Calculated properties

Crystal & Space group & System & Functional & Result & expt. \\
\hline
chalcopyrite copper aluminum disulfide & - & - & LDA & average volume per atom 17.6 Å³ per atom & volume 18.38 Å³/atom (diffraction) \\
NbGaSe$_2$Te$_2$ & P$\bar{6}$m2 & - & rev-vdW-DF2 & enthalpy of formation -0.25 eV per atom & - \\
Ni$_6$FeMn & P4/mmm & -0.5% biaxial strain parallel to (001) & SCAN & density of states within about 0.2 eV of the Fermi energy 0.438 states/eV per atom; near-E$_F$ spin polarization -33.60 %; maximum local spin moment 3.607 μB & - \\
Ni$_4$Pt$_3$Ge$_3$Si & P3m1 & - & PBEsol & density of states within about 0.4 eV of the Fermi energy 0.443 states/eV per atom & - \\